{"compound": "rhombohedral Ta2Ca3O8", "space_group": "R-3m", "method": "PBEsol", "heat of formation [eV per atom]": -2.98}
{"compound": "tetragonal ZnAuCuSiSe4", "space_group": "I-4", "method": "HSE06", "heat of formation [eV per atom]": -0.44}
{"compound": "tetragonal In8TaHf3", "space_group": "I4/mmm", "method": "PBEsol", "heat of formation [eV per atom]": -0.08}
{"compound": "cubic FeY3Sb", "space_group": "Pm-3m", "method": "PBEsol", "heat of formation [eV per atom]": -0.26}
{"compound": "Li2O", "space_group": "P42/mnm", "method": "RPA@r2SCAN", "heat of formation [eV per atom]": -1.97, "experimental value": "Li2O (Fm-3m): formation enthalpy = -598 kJ/mol, or -2.066 eV/atom (298 K, Kubaschewski thermochemical tables)"}
{"compound": "TiTa2Nb5", "space_group": "I4/mmm", "method": "r2SCAN", "heat of formation [eV per atom]": 0.02}
{"compound": "trigonal Mo3HfC2N2", "space_group": "P-3m1", "method": "MACE-MPA-0 (machine-learned potential)", "heat of formation [eV per atom]": -0.26}
{"compound": "tetragonal ZnAg2Cl4", "space_group": "I-42m", "method": "PBEsol", "heat of formation [eV per atom]": -0.75}
{"compound": "orthorhombic SnRu3Sc2", "space_group": "Cmmm", "method": "r2SCAN", "heat of formation [eV per atom]": -0.55}
{"compound": "hexagonal InTa4GeN2", "space_group": "P-6m2", "method": "optB86b-vdW", "heat of formation [eV per atom]": -0.58}
{"compound": "monoclinic Mg3CdSe2STe", "space_group": "Cm", "method": "PBEsol", "heat of formation [eV per atom]": -0.99}
{"compound": "CdHgZn3Se5", "space_group": "Imm2", "method": "PBEsol", "heat of formation [eV per atom]": -0.54}
{"compound": "cubic ZnCuRhAu", "space_group": "F-43m", "method": "PBEsol", "heat of formation [eV per atom]": -0.18}
{"compound": "rhombohedral TaWTe4", "space_group": "R3m", "method": "r2SCAN+rVV10", "heat of formation [eV per atom]": -0.23}
{"compound": "orthorhombic AgMgTe2", "space_group": "Amm2", "method": "PET-MAD-S 1.6 (machine-learned potential)", "heat of formation [eV per atom]": -0.46}
{"compound": "ScAgTe2", "space_group": "R3m", "method": "r2SCAN", "heat of formation [eV per atom]": -0.95}